DFT results

Compound; Symmetry; Case; experiment; Functional; Valence band maximum below the vacuum level [eV]
tungstenite (tungsten disulphide); P6_3/mmc; sheet, 2 layers; WS2 (R3m): ionisation energy = 5.74 eV (film, 1 layer); r2SCAN+rVV10; 5.52
zinc-blende InSb; F-43m; (110) surface, 7.0 Å film; ionisation energy = 4.77 eV (single crystal, (110) face, photoelectric threshold); DFT (PBEsol); 4.64
LuTaO4 (lutetium orthotantalate); P2/c; (001) face, 5.2 Å film; -; HSE06@PBE; 8.04
BC8 germanium(110) surface; -; 7.5 Å film, hydrogen-capped; -; DFT (PBE); 4.52
α-cadmium(II) sulfate(100) surface; Pmn2_1; 13.2 Å film; -; HSE06 hybrid DFT; 8.91
titania(B); C2/m; (100) face, 17.6 Å film; TiO2 (anatase, I41/amd): ionisation energy = 7.3 eV (valence band maximum relative to vacuum); DFT (PBEsol); 7.49
InP (indium(III) phosphide); -; (110) face, 4.2 Å film; ionisation energy = 5.69 eV ((110) face, photoelectric threshold); PBEsol+D3(BJ); 5.48
GeSiO4; Pmn21; (100) surface, 4.1 Å film; -; DFT (PBEsol); 7.20
Si3N4 (trisilicon tetranitride); -; (0001) film, about 7 Å thick, with As for the outermost N; -; DFT (PBEsol); 5.35
NaBiS2 (sodium bismuth disulfide); R-3m; (11-20) face, 16.1 Å film; -; DFT (PBEsol); 4.81
GaTeCl; Pnnm; sheet, 3 layers; -; PBE+D4; 6.52
wolframite indium orthotantalate(001) surface; P2/c; 10.3 Å film; -; r2SCAN+rVV10; 7.05
MgPbO2(100) surface; P4/nmm; 9.6 Å film; -; LAK; 5.15
LaOBiS2; P4/nmm; sheet, 2 layers; -; r2SCAN meta-GGA; 5.29
CuAgBr2(11-20) surface; R3m; 8.4 Å film; -; DFT (PBEsol); 5.27
PbCdSeTe(11-20) surface; P3m1; 6.9 Å film; -; DFT (PBEsol); 5.01